DFT results

Compound  Space group  Case  expt.  Method  Remark  Computed energy band gap [eV]
orthorhombic Sc5Al3N8  Pmmm  -  -  PBEsol  -  0.33
tetragonal PdNi2Ga  P4/mmm  -  -  HSEsol  -  0.00
orthorhombic TeOF2  Pca21  -  -  HSE06+D3(BJ)  -  4.73
rutile GeO2  P42/mnm  -  band gap 4.68 eV (rutile, 10 K, optical absorption)  revM11  -  9.68
Nb3V3AlSn  R3  -  -  HSE06  -  0.00
tetragonal La2PdGa  P4/mmm  -  -  HSE06  -  0.00
4H-silicon carbide  -  -  band gap 3.26 eV (4H, 300 K)  MN12-SX  -  3.27
C2BiO3  C2/m  -2.4% biaxial strain in the (100) plane  -  GW (G₀W₀@r2SCAN)  -  4.05
tetragonal Ba2Sc2O5  P4/mmm  P = 6 GPa  -  r2SCAN  -  1.97
monoclinic GaB3AsBi3  Cm  -  -  r2SCAN  doubtful: the gap is so narrow that the bands may be crossed or inverted  0.02
cubic Rb3SeO4H  P-43m  -  -  SG4  -  2.28
orthorhombic HfTaN  Pmn21  -  -  SOGGA  -  0.00
2H-tungsten diselenide  -  (0001)-plane biaxial strain: +2.25%  unstrained WSe2 (2H, P63/mmc): band gap 1.2 eV  LDA  -  0.80
tetragonal AlCu  I41/amd  -  AlCu (body-centered orthorhombic): band gap 0 eV (metallic, no gap)  r2SCAN  -  0.00
Ba3Ti2O7  Fmm2  -2.25% uniaxial strain along [010], other dimensions held  -  PBEsol  -  2.17
rhombohedral InGaAsP  R3m  -  -  HSE06  -  0.33
cubic Ba3Ca  Pm-3m  fixed Ba3Sr cell  -  r2SCAN  -  0.00
tetragonal IrAsO4  I41md  -  -  PBEsol  -  0.00
rhombohedral MgZnO2  R3m  -  Mg0.5Zn0.5O (alloy): band gap 4.5 eV (film, metastable solid solution)  PBEsol+U  -  2.16
δ′-niobium mononitride  P63/mmc  ε_[0001] = +1.6%, uniaxial  unstrained NbN (Fm-3m): band gap 0 eV (a metal, no gap)  LDA (VWN)  -  0.00
SnHfSiGeO7  P1  -2.4% uniaxial strain along [001]  -  r2SCAN  -  3.38
rhombohedral Lu2SbTe  R3m  -  -  HSE06  -  0.00
hexagonal CoB2 (cobalt diboride)  P63/mmc  fixed RuB2 cell  -  HSE06  -  0.00
rhombohedral CdCN2 (cadmium cyanamide)  R-3m  (0001)-plane biaxial strain: +0.5%  -  GW (G₀W₀@HSE06)  -  4.20